Ru9Pt [P-6m2]
functional: GGA-PBEsol
atomic volume: 13.5 Å3/atom

NiPRh [P4/nmm, #129]
functional: MACE-MPA-0 (machine-learned potential)
formation energy: -0.66 eV atom⁻¹

Al₂BiSb [R-3m, #166]
functional: HSE
atomic volume: 24.5 Å3/atom

Ge₃S₄SeTe, sheet, in the unit cell of Sn₃TeSeS₄
functional: LDA
remark: doubtful: the gap is so narrow that the bands may be inverted
conduction-band effective mass: 0.32 m₀

Ge₂Zr [P4/nmm, #129]
functional: LDA (VWN)
remark: doubtful: it includes the strain energy of another functional's geometry
E − E(P6222): 173.5 meV atom⁻¹

θ-Al₂Cu [I4/mcm, #140], uniaxially strained by -0.75% along [100]
functional: r²SCAN
lattice parameter c: 4.823 Å
ρ: 4.531 g cm⁻³
average nearest-neighbour interatomic distance: 2.503 Å
minimum first-shell distance around Cu: 2.411 Å
distance from Cu to its farthest first-shell neighbor: 2.551 Å
mean transverse strain ε_trans: 0.223 %
experiment: unstrained Al2Cu (C16, I4/mcm): density 4.357 g/cm³; unstrained Al2Cu (θ, tetragonal, I4/mcm): a = 6.054, c = 4.894 Å

Nb₅Ta₄ [I4/mmm, #139]
functional: HSE
atomic volume: 17.9 Å3/atom

SiTiV [P4/nmm, #129]
functional: HISS
atomic volume: 14.0 Å3/atom

SrRuTeO6 [P312]
functional: GGA-PBEsol
G_Hill: 44.90 GPa
E_Hill: 117.4 GPa
elastic stiffness coefficient c11: 218.4 GPa
elastic stiffness coefficient c12: 114.8 GPa
elastic stiffness coefficient c13: 57.79 GPa
elastic stiffness coefficient c33: 106.9 GPa

AgO₃V [R-3, #148]
functional: LDA
atomic volume: 11.2 Å3/atom
experiment: AgO3V (C2/c): volume 14.08 Å³/atom (diffraction)

BiTh [R-3m, #166], uniaxially strained by -2% along [0001]
functional: GGA-PBEsol
calculated Eg: 0.00 eV

Al₄As₃Sb [R3m, #160], uniaxially strained by +2% along [0001]
functional: N12
calculated Eg: 0.59 eV

Br₄Cs₂H₂S [I4/mmm, #139]
functional: PET-MAD-S 1.6 (machine-learned potential)
formation energy: -0.65 eV atom⁻¹

AlMo [I41/amd]
functional: r²SCAN
ρ: 6.854 g cm⁻³
average nearest-neighbour interatomic distance: 2.684 Å
lattice constant a: 4.382 Å
lattice parameter c: 6.203 Å
minimum Mo–neighbor distance d_min: 2.684 Å

Hf₄TiV [Amm2, #38]
functional: GGA-PBEsol
atomic volume: 19.4 Å3/atom

OPdS₂Sr [Cmcm, #63]
functional: HISS+SOC
remark: doubtful: it relaxed to a cell whose proportions differ from the given one's by over 8%
atomic volume: 19.1 Å3/atom